DFT results

Calculations on Si_In in ordered In0.25Ga0.75As (space group P3m1) (substitution level 1/4) with DFT-r2SCAN yield a cell length a of 4.066 Å, a c of 13.33 Å, an average distance from the dopant site to its 4 nearest neighbors of 2.400 Å and a change in cell volume per atom of -1.250 %. With DFT-r2SCAN, we obtain for SrMg3Cu (space group P21/m) a cell length a of 5.835 Å, a unit-cell edge length b of 6.094 Å, a c of 7.503 Å, a density of 3.016 g/cm^3, an avg. NN distance r_NN of 2.825 Å and a conventional unit cell angle β of 112.4 °. With DFT-HSE06, we obtain for rutile titanium dioxide a cell length a of 4.581 Å and a c of 2.944 Å. When it is measured, a = 4.59, c = 2.96 Å (powder, X-ray diffraction). Calculations on K_Ba in cubic BaMoO3 (25% K doping) with DFT-r2SCAN yield a cell length a of 4.011 Å, an average distance from the dopant site to its 12 nearest neighbors of 2.848 Å and a change in cell volume per atom of -2.049 %. With DFT-r2SCAN, we obtain for Sc2WBiO8 (space group Cmmm) a cell length a of 6.706 Å, a unit-cell edge length b of 6.864 Å and a c of 6.528 Å. Calculations on HfSc17Ge6N6 (space group Amm2) with DFT-r2SCAN yield a cell length a of 8.667 Å, a unit-cell edge length b of 10.11 Å and a c of 11.43 Å. Calculations on Pt_Mn in AgCu2MnSe4 (space group I-42m) (substitution level 1/4) with DFT-r2SCAN yield a cell length a of 5.653 Å, a c of 11.15 Å, an average distance from the dopant site to its 4 nearest neighbors of 2.403 Å and a change in cell volume per atom of -0.050 %. Calculations on Rb_Ba (9-fold site) in Ba3Sc4O9 (space group R-3m) (8.33% Rb doping) with DFT-r2SCAN yield a cell length a of 5.793 Å, a c of 23.80 Å, an average distance from the dopant site to its 9 nearest neighbors of 2.955 Å and a change in cell volume per atom of 0.074 %. With DFT-r2SCAN, we obtain for CaZnO2 (space group Pnma) a cell length a of 5.579 Å, a unit-cell edge length b of 3.184 Å and a c of 10.71 Å. Calculations on C_S in tungstenite (tungsten disulfide) (space group P6_3/mmc) (substitution level 1/16) with r2SCAN+D3(BJ) yield a cell length a of 3.169 Å, a c of 12.33 Å, an average distance from the dopant site to its 3 nearest neighbors of 2.026 Å and a change in cell volume per atom of -0.452 %. Calculations on LaIrRhSnP (space group P4/nmm) with DFT-r2SCAN yield a cell length a of 4.136 Å, a c of 11.02 Å, a density of 10.29 g/cm^3, an avg. NN distance r_NN of 2.588 Å and a minimum interatomic distance of 2.287 Å. Calculations on Ta2Rh5Ni (space group Pbam) with DFT-r2SCAN yield a cell length a of 5.410 Å, a unit-cell edge length b of 10.80 Å and a c of 3.852 Å. Calculations on KTlTe2 (space group I4/mcm) with DFT-r2SCAN yield a cell length a of 8.731 Å, a c of 7.501 Å, a density of 5.792 g/cm^3, an avg. NN distance r_NN of 3.109 Å and an average nearest-neighbor distance around Tl (CN = 4) of 2.907 Å. With DFT-r2SCAN, we obtain for Li3IrO4 (space group P-1) a cell length a of 3.057 Å, a unit-cell edge length b of 4.987 Å and a c of 5.058 Å. With DFT-r2SCAN, we obtain for Ta_Cu in ilmenite-type CuVO3 (space group R-3) (substitution level 1/8) a cell length a of 4.985 Å, a c of 14.03 Å, an average distance from the dopant site to its 6 nearest neighbors of 2.001 Å and a change in cell volume per atom of 2.050 %. With r2SCAN+rVV10, we obtain for CrClBr2 (space group C2/m) a cell length a of 6.285 Å, a unit-cell edge length b of 10.61 Å, a c of 6.398 Å, a density of 4.054 g/cm^3, an avg. NN distance r_NN of 2.426 Å and a conventional unit cell angle β of 108.3 °.